DFT results

According to rVV10, graphite (C) [P63/mmc] (+2% uniaxial strain along [1-100], other dimensions held) (remark: doubtful; without LO-TO splitting) has a top optical phonon of 1530 cm-1. Measurements on unstrained C (hexagonal graphite, P63/mmc) find a highest zone-centre phonon of 1588 cm⁻¹ (298 K, E1u mode, infrared-active, infrared reflectance).

At the r²SCAN+D3(BJ) level, TeSe₂ [#12] (+2% axial strain in the [001] direction) (remark: without LO-TO splitting) shows a top optical phonon of 217 cm-1.

According to rev-vdW-DF2, KTaO₃ [#221] ([001]–[110] shear strain: +3.6%) (remark: without LO-TO splitting) has a top optical phonon of 546 cm-1. Experiment gives unstrained KTaO3 (Pm-3m) a highest zone-centre phonon of 546 cm⁻¹ (single crystal, 300 K, hyper-Raman scattering).

According to r²SCAN+D3(BJ)-ATM, ordered Ga₀.₇₅In₀.₂₅N [#160] (remark: without LO-TO splitting) has a top optical phonon of 735 cm-1.

According to DFT (PBEsol), B11 TiAg (remark: without LO-TO splitting) has a top optical phonon of 301 cm-1.

According to DFT (PBEsol), Rb₄HCl₃ [#65] (at 8 GPa) (remark: without LO-TO splitting) has a top optical phonon of 738 cm-1.

According to DFT (r2SCAN), SrPdO₃ [#12] ((010) in-plane biaxial strain of +2%) (remark: without LO-TO splitting) has a top optical phonon of 610 cm-1.

At the BEEF-vdW level, ZrAlC2 [P4/mmm] (remark: without LO-TO splitting) shows a top optical phonon of 638 cm-1.

At the MACE-MPA-0 (machine-learned potential) level, Bi₃O₄Br [#123] (remark: without LO-TO splitting) shows a top optical phonon of 479 cm-1.

At the DFT (PBEsol) level, wolframite-type MgMoO₄ (at 4 GPa) (remark: without LO-TO splitting) shows a top optical phonon of 902 cm-1.

According to hybrid DFT (HSE06), TaMn₄Ru [#216] (biaxially strained by +2% in the (111) plane, cell otherwise fixed) (remark: doubtful: the cell isn't fully relaxed; without LO-TO splitting) has a top optical phonon of 391 cm-1.

At the hybrid DFT (HSE06) level, ZnMoN₂ [#194] (biaxially strained by +1.5% in the (101̄0) plane, cell otherwise fixed) (remark: without LO-TO splitting) shows a top optical phonon of 750 cm-1.

According to PET-MAD-S 1.6 (machine-learned potential), ordered Mo₀.₅W₁.₅Nb [#123] (remark: without LO-TO splitting) has a top optical phonon of 223 cm-1.

At the optPBE-vdW level, Cd₃SnSe₄ [#121] (remark: without LO-TO splitting) shows a top optical phonon of 164 cm-1.

According to DFT (r2SCAN), Sc₃SeP₂ [#71] (remark: without LO-TO splitting) has a top optical phonon of 334 cm-1.

At the PET-MAD-S 1.6+D3(BJ) (machine-learned potential) level, Ba2Ag2SeTeF2 [P4mm] (remark: without LO-TO splitting) shows a top optical phonon of 259 cm-1.

At the DFT (r2SCAN) level, RhSb [#194] (remark: without LO-TO splitting) shows a top optical phonon of 239 cm-1.

According to PET-OMAD-S+D3(BJ) (machine-learned potential), BSeCl [#38] (+2% axial strain in the [010] direction) (remark: doubtful: it relaxed to a cell whose proportions differ from the given one's by over 8%; without LO-TO splitting) has a top optical phonon of 990 cm-1.

At the PET-OMat-S (machine-learned potential) level, Fe₂CoNi₃ [#10] (remark: without LO-TO splitting) shows a top optical phonon of 282 cm-1.

According to DFT (PBEsol), Ga6Si5 [R-3c] (on the lattice of Al6Si5) (remark: without LO-TO splitting) has a top optical phonon of 398 cm-1.

At the SevenNet-l3i5 (machine-learned potential) level, orthorhombic VIr (-1.5% axial strain in the [100] direction) (remark: doubtful: it relaxed to a cell whose proportions differ from the given one's by over 8%; without LO-TO splitting) shows a top optical phonon of 265 cm-1.

At the PET-MAD-S 1.6 (machine-learned potential) level, Co₃Si [#194] (-2.4% axial strain in the [0001] direction) (remark: without LO-TO splitting) shows a top optical phonon of 420 cm-1.

At the DFT (PBEsol) level, LaY₂O₄I [#123] (remark: without LO-TO splitting) shows a top optical phonon of 521 cm-1.

At the DFT (PBEsol) level, La2PbTiO6 [R-3] (remark: without LO-TO splitting) shows a top optical phonon of 641 cm-1.